Computed values

V2WTaS8 [P-6m2], neutral S on the vanadium site, periodic cell with 36 atoms / r²SCAN+D3(BJ) / density of electronic states g(E) within roughly 0.4 eV on either side of the Fermi level: 0.276 states/eV per atom / spin polarisation in the vicinity of the Fermi level: -5.57 % / total magnetic moment per cell: 6.327 μB / largest local spin magnetic moment μ_spin: 0.976 μB
ZnNi6Fe [P4/mmm] / DFT (PBEsol) / lattice parameter a: 3.508 angstrom / c: 6.969 angstrom
AlAgSe2 [P-4m2], substitutional Zn impurity at the Ag site, 1-in-8 replacement / DFT (r2SCAN) / substitution energy E_sub: 0.7 eV
Pd5Ir [P-6m2], (11-20) slab, 6.8 Å thick / DFT (LDA) / density of electronic states g(E) within roughly 0.2 eV on either side of the Fermi level: 1.932 states/eV per atom
Cu2Nb3 [I4/mmm] / PET-MAD-S 1.6 (machine-learned potential) / E_f: 0.1 eV atom⁻¹
SnGe4SSe4 [R3m], (11-20) slab, 5.9 Å thick / HLE16 / electron affinity (EA): 4.9 eV
Mn2Te3 [P63/mcm], (10-11) slab, 8.1 Å thick / HLE17 / density of electronic states g(E) within roughly 0.2 eV on either side of the Fermi level: 0.614 states/eV per atom / spin polarisation in the vicinity of the Fermi level: 21.89 % / largest local spin magnetic moment μ_spin: 4.121 μB
Zn2AgBa [R-3m] / MACE-MPA-0 (machine-learned potential) / E_f: -0.2 eV atom⁻¹
AgPd2Zr [P4/mmm], neutral Zr on the Pd site, periodic cell with 32 atoms / DFT (r2SCAN) / density of electronic states g(E) within roughly 0.4 eV on either side of the Fermi level: 0.518 states/eV per atom
As2O3, substitutional Si impurity at the As site (site 2 of 2) in a sheet, 1-in-8 replacement / hybrid DFT (HSE06) (remark: doubtful) / electron affinity (EA): 2.6 eV
Mo2Nb2Zr, thin film exposing the (001) face, ≈9-Å-thick layer with the outermost Mo substituted by W, indices in the ordered crystal's lattice basis / DFT (r2SCAN) / density of electronic states g(E) within roughly 0.2 eV on either side of the Fermi level: 1.093 states/eV per atom
A15 Mo3Si [Pm-3n], substitutional Co impurity at the Mo site, 1-in-24 replacement / DFT (PBEsol) / substitution energy E_sub: 1.1 eV
SrBi2O4 [C2/m], Pd substituting for Bi (site 2 of 2), 12.5% Pd / HISS (remark: doubtful) / calculated widest band gap in the vicinity of the Fermi level: 2.459 eV
MoWS2Se2, substitutional Br impurity at the Se site (next to 2 Mo and 1 W) in a sheet, 1-in-12 replacement / DFT (r2SCAN) / lattice parameter a: 3.258 angstrom / cell parameter along the b axis: 5.644 angstrom / thickness between the outermost atoms: 3.320 angstrom / change in the in-plane area per atom: 0.548 %
Pt8CaSrB2 [P6/mmm] / r²SCAN+SOC / density of electronic states g(E) within roughly 0.4 eV on either side of the Fermi level: 0.471 states/eV per atom
VTaB3 [Cmcm], (001) slab, 9.1 Å thick / DFT (r2SCAN) / avg. NN distance rNN: 1.983 angstrom / film thickness (nucleus to nucleus): 7.727 angstrom / separation of the closest pair of atoms: 1.728 angstrom
ZnAu2Pt [I-4m2], substitutional Co impurity at the Pt site, 1-in-8 replacement / DFT (PBEsol) / lattice parameter a: 3.980 angstrom / c: 7.838 angstrom / mean distance between the dopant and its 12 nearest neighbours: 2.761 angstrom / change in cell volume per atom: -0.748 %
MgPd3In3 [R-3m], Ag substituting for In, 1 in 12 / DFT (PBEsol) (remark: doubtful) / substitution energy E_sub: 0.4 eV
Pt2SnTiS8 [P2/m], substitutional Rh impurity at the Pt site (site 1 of 2), 1-in-4 replacement / r²SCAN+rVV10 / substitution energy E_sub: 0.3 eV
AlGaCu [P4/nmm], (100) slab, 10.2 Å thick / DFT (r2SCAN) / surface energy: 1.2 J/m^2
InPd5Se [P4/mmm] / vdW-DF / density of electronic states g(E) within roughly 0.4 eV on either side of the Fermi level: 0.424 states/eV per atom
Co4ZrMg [F-43m], neutral Zr on the Co site, periodic cell with 24 atoms / PBEsol+DMFT / highest long-lived on-site d-electron moment in the paramagnetic (PM) phase: 0.451 μB / largest instantaneous d-shell magnetic moment: 1.489 μB
Na2TlAs [P21/m], (010) surface, 9.1 Å film / HISS+SOC / electron affinity (EA): 2.8 eV
SnBGe10 [P1], distant dopant pair / r²SCAN+rVV10 (remark: doubtful: it includes the strain energy of another functional's geometry) / pair interaction energy E_int (negative values indicate attraction): 0.112 eV
MgO2 [Pa-3], substitutional Al impurity at the Mg site, 1-in-16 replacement / DFT (PBEsol) / calculated widest band gap in the vicinity of the Fermi level: 2.826 eV / calculated HOMO-LUMO energy gap ΔEHL: 0.000 eV [experimental value: MgO2 (Pa-3): optical gap 4.41 eV (nanostructure, UV-Vis absorption)]
AgCu5 [Amm2] / MACE-MPA-0 (machine-learned potential) / lowest zone-centre optic mode frequency (negative when imaginary): 69.15 cm⁻¹
IrMo3Ta4 [Pmmm] / rVV10 (remark: doubtful: the average over energy may be far from the value at the Fermi level itself, and can even change the other way) / density of electronic states g(E) within roughly 0.4 eV on either side of the Fermi level: 0.558 states/eV per atom
CdMg2TeO6 [R3], neutral Mg vacancy (site 2 of 2), 40-atom supercell, elemental reference states / PET-OMat-S (machine-learned potential) / E_f: 8.3 eV
TlNaFr2Cl6 [Fm-3m], substitutional Hg impurity at the Na site, 1-in-4 replacement / PET-MAD-S 1.6+D3(BJ) (machine-learned potential) / substitution energy E_sub: 3.4 eV
Ga2Zn2Cu7 [Imm2], (010) slab, 5.4 Å thick / DFT (r2SCAN) / avg. NN distance rNN: 2.452 angstrom / film thickness (nucleus to nucleus): 4.319 angstrom / separation of the closest pair of atoms: 2.428 angstrom
TiTa4NbC6 [P3m1], neutral Ta-on-Nb antisite, 48-atom cell, from the pure elements / PET-MAD-S 1.6 (machine-learned potential) / E_f: -0.1 eV
GaSiO3 [P-31m], (11-20) slab, 9.4 Å thick / LAK / electron affinity (EA): 3.6 eV